DFT results

Q: What does r2SCAN meta-GGA give for RhCuZn2 [I4/mmm]?
A: The net magnetic moment μ is 0.00 μB per atom.

Q: What does r2SCAN, of the electrons alone, at long wavelengths give for KVCl6 (potassium vanadium chloride) [C2/c, no. 15]?
A: The refractive index anisotropy (Δn) is 0.221 and the optical refractive index is 2.427.

Task: estimate the r2SCAN meta-GGA result for silver copper sulfide (AgCuS) [Cmme, no. 67].
Answer: net magnetic moment μ 0.00 μB per atom

Task: estimate the HSE06 hybrid DFT result for BiI2Cl [C2/m, no. 12].
Answer: calculated minimum direct band gap 2.56 eV

Task: estimate the DFT (PBE) result for full-Heusler TiRu2Ge.
Answer: net magnetic moment μ 0.00 μB per atom

Task: estimate the DFT (PBEsol) result for RbTi2N3 [P-3m1].
Answer: ρ 5.14 g/cm^3

Q: What does r2SCAN+rVV10 give for RbKTe2 (rubidium potassium telluride) [Pmc21, no. 26]?
A: The ρ is 4.29 g/cm^3, the formation energy with respect to competing phases is 2 meV/atom and the atomisation energy per atom is 2.71 eV/atom.

Q: What does r2SCAN meta-GGA give for CaAs3 (calcium arsenide) [C2/m, no. 12]?
A: The mean absorption cross section per unit volume of a small sphere in water at wavelengths from 400 to 700 nm is 6.8 μm² per μm³.

Task: estimate the r2SCAN meta-GGA result for Y6MoO12 (yttrium molybdenum oxide) [R-3, no. 148] (remark: without LO-TO splitting).
Answer: highest Γ-point phonon frequency 761 cm^-1

Q: What does rev-vdW-DF2 give for BeCN2 [I-4m2, no. 119]?
A: The atomic volume is 9.5 A^3/atom.

Q: What does a constant relaxation time in r2SCAN with spin-orbit coupling give for CaAuAs (calcium gold arsenide) [F-43m, no. 216] (temperature: 300, doping: 20)?
A: The constant-relaxation-time thermoelectric power for 10²⁰ electrons/cm³ at 300 K is -116 μV K⁻¹ and the CRTA Seebeck coefficient α at a p-type carrier density of 10²⁰ cm⁻³ and 300 K is 52 μV K⁻¹.

Q: What does r2SCAN meta-GGA give for CsSb2F7 [Fmm2]?
A: The ε∞ (r2SCAN) is 2.44.

Task: estimate the HSE06 hybrid DFT result for Na2CO3 [C2/m] (remark: without LO-TO splitting).
Answer: highest Γ-point phonon frequency 1492 cm^-1
In experiments on Na2CO3 (C2/m), the highest zone-centre phonon is 1425 cm⁻¹ (film, 80 K, infrared absorption).

Task: estimate the DFT (PBE) result for HfBe4Zn intermetallic [P-6m2, no. 187].
Answer: atomic volume 11.3 A^3/atom

Q: What does DFT (PBEsol) give for potassium trisulfide (K2S3) [Cmc21, no. 36]?
A: The ρ is 2.22 g/cm^3.
As measured, it has a density of 2.12 g/cm³ (directly measured, not X-ray density).

Task: estimate the r2SCAN meta-GGA result for SrNiP (strontium nickel phosphide) [P63/mmc, no. 194].
Answer: r2SCAN resistivity of a square wire of width 8 nm at 300 K 21.0 μΩ cm